1. alpha-CO, pressure: 1 GPa: LDA (remark: without LO-TO splitting) highest Γ-point phonon frequency 2148 1/cm; vs observed: CO (P213) at ambient pressure: highest zone-centre phonon 2139 cm⁻¹ (Raman scattering)
2. GaAlN2 (R-3m), ε_[0001] = +1.5%, uniaxial: HSE06 calculated VBM–CBM gap 3.23 eV
3. AlTaGe (P4/nmm), keeping the MgTaGe lattice: HSE06 calculated VBM–CBM gap 0.00 eV
4. ZrTi2Al4 (I4/mmm): r2SCAN calculated VBM–CBM gap 0.00 eV
5. GaAl2B2As5 (Imm2): PBEsol volume per atom 18.8 Å3/atom
6. CsRbV2N4 (F-43m), ε_[110] = -1%, uniaxial: PET-OMAD-S (machine-learned potential) volume per atom 17.5 Å3/atom
7. CuZn5 (R32): LDA DOS within ~0.2 eV of EF 0.166 states/eV per atom
8. MoNiAl2 (Fm-3m): AM05 volume per atom 13.3 Å3/atom
9. Ti3Rh (Fm-3m): rSCAN (remark: not the ground state) magnetic moment 0.71 μ_B/atom
10. WSTe (R3m): rev-vdW-DF2 lowest zone-center optical phonon frequency (negative if imaginary) 150.6 1/cm, lattice thermal conductivity at 300 K, averaged over x, y and z 28.19 W/(m K), 300 K lattice thermal conductivity (LTC) transverse to the c axis 40.65 W/(m K), average κL at 300 K (isotopically pure) 29.86 W/(m K)
11. Ca2CuInS4 (I-42m): vdW-DF formation energy per atom -1.37 eV atom⁻¹
12. ZrNi4Zn (F-43m): r2SCAN+rVV10 volume per atom 12.5 Å3/atom
13. BaZn2AlSn (I4mm): HSE06 lowest zone-center optical phonon frequency (negative if imaginary) 56.08 1/cm
14. BeCuAs (R-3m): r2SCAN direction-averaged hole mass mh (harmonic mean) 0.198 m_0
15. InGaOSe2 (Cc): r2SCAN (remark: doubtful: it relaxed to a cell whose proportions differ from the given one's by over 8%) transverse elastic wave velocity in the polycrystal 1.375 km/s, θD^el 155.6 K
16. Ga2AlN3 (P3m1), ε_[0001] = +3%, uniaxial: LDA calculated Eg^dir 2.112 eV; vs observed: Ga2AlN3 (alloy, P63mc): band gap 4.09 eV (film, photoluminescence peak)